First-principles data

Compound	Space group	Case	Functional	Result	measured
λ-lanthanum orthoborate	-	-	r2SCAN meta-GGA	shear modulus 52 GPa; Young's modulus 135 GPa	-
Cs2SiO2S(010) surface	No. 12	-	r2SCAN+rVV10	surface energy 0.29 J/m²	-
CaTcO3	Pnma	-	r2SCAN meta-GGA	volume 11.6 Å³ per atom	volume = 11.56 Å³/atom (293 K, diffraction)
WC-type ZrS	P-6m2	-	r2SCAN meta-GGA	density 5.72 g/cm³; energy above competing phases -196 meV/atom; states at Fermi level 0.07 per eV per atom	-
Ga2AlAsSe3	No. 8	-	AFQMC on cohesion (against r2SCAN+rVV10)	correction by AFQMC to the cohesive energy -0.07 eV per atom	-
Ag2MnSiSe4	No. 7	-	r2SCAN meta-GGA	shear modulus 14 GPa; Young's modulus 38 GPa	-
MgAs2	No. 33	-	r2SCAN meta-GGA	volume 26.9 Å³ per atom	-
ScCuSi	No. 62	-	r2SCAN meta-GGA	formation energy -0.69 eV per atom	-
lithium magnesium germanate (Li2MgGeO4)	No. 7	-	r2SCAN meta-GGA	bulk modulus 86 GPa	-
Ba2MgTe3	No. 62	compare: mixture	PBEsol against the same mixture relaxed again	energy in PBEsol above the mixture of its competing phases -15 meV per atom	-
Ba2B10O17	P-1	-	r2SCAN meta-GGA	formation energy -2.77 eV per atom	-
Ga2Si2O7	No. 14	-	GW (G0W0 from HSE06)	computed band gap 7.60 eV	-
Tm5Co2Ag(001) surface	No. 140	-	r2SCAN meta-GGA	surface energy 0.86 J/m²	-
PbSn3Te4	Pm-3m	-	HSE06 hybrid DFT	computed least direct gap 0.21 eV	-
BaVO3	Pm-3m	-	r2SCAN meta-GGA	bulk modulus 187 GPa	-
TlSrF5	No. 15	-	r2SCAN meta-GGA	shear modulus 33 GPa; Young's modulus 88 GPa	-
Zr3NbC4	Pm-3m	-	PBEsol+DMFT at 600 K with a fixed double counting, paramagnetic	paramagnet's gap by DMFT 0.0 eV; mass enhancement by DMFT 1.00; electronic heat capacity coefficient γ by DMFT, per formula unit 4.6 mJ/(mol K²); instantaneous local moment by DMFT 1.648 μB; lasting local moment by DMFT 0.00 μB	-
rhombohedral elemental bismuth	-	-	r2SCAN meta-GGA	bulk modulus 29 GPa	bulk modulus = 31.6 GPa
Hf3WN4	No. 221	-	r2SCAN meta-GGA	shear modulus 138 GPa; Young's modulus 358 GPa	-
MoCoP	Pnma	(012) surface	r2SCAN meta-GGA	surface energy 2.36 J/m²	-
Ni4CuGa3	No. 123	-	r2SCAN meta-GGA	shear modulus 50 GPa; Young's modulus 137 GPa	-
CaMg2P2	No. 164	-	AFQMC on cohesion (with the RPA's size correction)	cohesive energy by AFQMC 3.54 eV per atom; share of the cohesive energy that comes from correlation 37.6 %	-
La3SnSi	No. 65	-	r2SCAN+rVV10	formation energy -0.77 eV per atom	-
Na5GaF8	No. 65	-	r2SCAN meta-GGA	density 2.88 g/cm³; energy above competing phases 38 meV/atom; cohesive energy 4.06 eV/atom	-
tetragonal calcium wolframate	-	-	derived from r2SCAN and from AFQMC on cohesion (with the RPA's size correction)	cohesive energy by AFQMC per volume 0.4942 eV/Å³	-
ZrGe2O6	No. 162	element: O	r2SCAN, with a core hole	mean O 1s binding energy with a core hole 528.34 eV; range of the O 1s binding energies over the sites 0.00 eV	-
perovskite CdVO3	Pnma	-	r2SCAN meta-GGA	volume 10.6 Å³ per atom	-
In3O4	No. 227	-	r2SCAN meta-GGA	volume 14.2 Å³ per atom	-
V3Ru4Si	No. 166	-	r2SCAN meta-GGA	density 9.29 g/cm³; energy above competing phases -4 meV/atom; cohesive energy 5.96 eV/atom; states at Fermi level 0.67 per eV per atom	-
CsLi2Sb	Fm-3m	-	r2SCAN+rVV10	computed band gap 1.07 eV	-
Tl2ZrSe3	No. 11	-	HSEsol	computed least direct gap 0.82 eV; computed band gap with spin-orbit coupling 0.73 eV; density 7.39 g/cm³	-
Zn2TeO5	No. 63	-	r2SCAN meta-GGA	shear modulus 53 GPa; Young's modulus 141 GPa	-